Calculated properties

When ScGa2Cu3O6 in C2/m is calculated with PBEsol0, the theoretical band gap is 3.56 eV. We ran PBEsol+SOC on tetragonal Al3 Co4 Si1 in P4/mmm and found that its theoretical band gap is 0.00 eV. We ran r2SCAN+rVV10 on hexagonal Al1 Pd1 Zr1 in P63/mmc (on the lattice of ZrNiAl) and found that its theoretical band gap is 0.00 eV. We ran HSE06 hybrid DFT on α-PbO2 in Pbcn (+1% uniaxial strain along [100], other dimensions held) and found that its theoretical band gap is 0.30 eV. In the lab, unstrained PbO2 (β, P42/mnm) shows an optical gap of 1.7 eV. We ran DD-r2SCANH on BaPbSn2F8 in Imm2 and found that its theoretical band gap is 6.03 eV. We ran HSE06 hybrid DFT on orthorhombic Ba4 Se1 Te3 in Pmmm (-1.6% biaxial strain in the (001) plane) and found that its theoretical band gap is 2.28 eV. When tetragonal Ga2 Gd1 Ir2 in I4/mmm is calculated with MS-B86bl, the theoretical band gap is 0.00 eV. When Ta4NbW in Amm2 is calculated with r2SCAN meta-GGA, the theoretical band gap is 0.00 eV. When tetragonal F2 Mn2 O1 Sr2 Te2 in I4/mmm (on the lattice of Sr2Mn2OSe2F2) is calculated with r2SCAN+rVV10, the theoretical band gap is 0.69 eV. When scheelite-type LuVO4 in I41/a (at 20 GPa) is calculated with rev-vdW-DF2, the theoretical band gap is 2.50 eV. When LuVO4 (I41/amd) at ambient pressure is measured, the band gap is 3.76 eV (optical absorption). When rhombohedral Hg1 Mg6 O7 in R-3m is calculated with DFT (PBEsol), the theoretical band gap is 1.42 eV. When rhombohedral Cd2 Pb2 Se1 Te3 in R3m (on the lattice of Cd2Hg2SeTe3) is calculated with HSE06 hybrid DFT, the theoretical band gap is 1.13 eV. We ran HSE06 hybrid DFT on tetragonal Au4 Se5 Te1 in I4/m (on the lattice of Ag4TeSe5) and found that its theoretical band gap is 0.00 eV. We ran HISS on trigonal Al3 In1 P4 in P3m1 (+2.25% shear strain between [0001] and [1-100]) and found that its theoretical band gap is 2.44 eV. We ran r2SCAN+rVV10+SOC on tetragonal Au1 Ba1 Mg1 in P4/nmm (remark: doubtful: it relaxed to a cell whose proportions differ from the given one's by over 8%) and found that its theoretical band gap is 0.00 eV. When trigonal Mg2 Se1 Te1 in P3m1 (-1% biaxial strain in the (0001) plane) is calculated with B1WC, the theoretical band gap is 2.58 eV.